Computed values

According to r2SCAN+U, NiPtGeO$_{5}$ (Pnnm, No. 58) has a volume of 13 Å³/atom.
According to r2SCAN, Ti3Nb2Sb (P-3m1) has a volume of 18 Å³/atom.
According to r2SCAN+rVV10, MgZn$_{2}$Be$_{2}$Te$_{5}$ (P$\bar{3}$m1, No. 164) has a volume of 26 Å³/atom.
According to r2SCAN+U, Cu$_{2}$B$_{2}$O$_{5}$ (C2/m, No. 12) has a volume of 12 Å³/atom.
According to r2SCAN+rVV10, AlO(NO$_{3}$) (P2$_{1}$/c, No. 14) has a volume of 11 Å³/atom.
According to r2SCAN, Pr$_{4}$Mn$_{8}$GeSi$_{3}$C$_{4}$ (Pm, No. 6) has a volume of 16 Å³/atom.
According to PBEsol, V$_{3}$Mn$_{4}$Ga (Im$\bar{3}$m, No. 229) has a volume of 12 Å³/atom.
At the r2SCAN+rVV10 level, Ti(CO3)2 (P21/c) shows a volume of 11 Å³/atom.
As measured, NbPt3 (P21/m) has a volume of 15.35 Å³/atom (diffraction). According to r2SCAN, NbPt3 (I4/mmm) has a volume of 16 Å³/atom.
According to r2SCAN+U+rVV10, MoF$_{4}$ (P6$_{3}$/m, No. 176) has a volume of 15 Å³/atom.
According to r2SCAN, Ca3LaMnBi5 (P4/nmm) has a volume of 33 Å³/atom.
At the r2SCAN level, ScTiNbO$_{6}$ (Pmmn, No. 59) (non-spin-polarized) shows a volume of 11 Å³/atom.
According to r2SCAN, ZrTi2C (P2/m) has a volume of 16 Å³/atom.
At the r2SCAN+rVV10 level, CaPtTe (F$\bar{4}$3m, No. 216) shows a volume of 24 Å³/atom.
According to r2SCAN+U, KCo3O4 (P3121) has a volume of 13 Å³/atom.
At the r2SCAN level, BaCu$_{3}$NbO$_{5}$ (I4mm, No. 107) shows a volume of 16 Å³/atom.
At the r2SCAN level, FeIn$_{4}$Si$_{5}$ (P3m1, No. 156) shows a volume of 21 Å³/atom.
According to r2SCAN, Ba1 La1 O5 Ta1 (No. 2) has a volume of 15 Å³/atom.
At the r2SCAN level, Cr2Cu5Ga3 (P4/nmm) shows a volume of 13 Å³/atom.
According to r2SCAN, Nb$_{2}$Rh$_{2}$B$_{3}$ (Pmm2, No. 25) has a volume of 12 Å³/atom.
According to r2SCAN, anti-La2O3-type Mg$_{3}$N$_{2}$ has a volume of 11 Å³/atom.
According to r2SCAN, Cr2HfGeSe6 (Fdd2) has a volume of 23 Å³/atom.
At the r2SCAN+rVV10 level, Ga$_{3}$P$_{4}$ (Pmn2$_{1}$, No. 31) shows a volume of 20 Å³/atom.
At the r2SCAN+rVV10 level, GeSb$_{6}$I$_{2}$ (P$\bar{3}$m1, No. 164) shows a volume of 33 Å³/atom.
At the r2SCAN+rVV10 level, Ga$_{2}$TaSe$_{5}$ (C2, No. 5) shows a volume of 24 Å³/atom.
At the r2SCAN+rVV10 level, CuCoIn$_{2}$Se$_{5}$ (P1, No. 1) shows a volume of 24 Å³/atom.
At the r2SCAN level, In5C3 (P-3m1) shows a volume of 21 Å³/atom.
At the r2SCAN+rVV10 level, Sr$_{2}$C$_{2}$S (R$\bar{3}$m, No. 166) shows a volume of 23 Å³/atom.
At the r2SCAN level, LaYRhAl$_{4}$Si$_{2}$ (I4mm, No. 107) shows a volume of 20 Å³/atom.
According to r2SCAN+rVV10, PtWSe$_{3}$ (P$\bar{1}$, No. 2) has a volume of 22 Å³/atom.
According to r2SCAN, Zn$_{2}$Au$_{2}$O$_{3}$ (P$\bar{1}$, No. 2) has a volume of 14 Å³/atom.
When Bi (R-3m) is measured, the volume is 35.38 Å³/atom (diffraction). At the r2SCAN+rVV10 level, Bi (Cmce) shows a volume of 35 Å³/atom.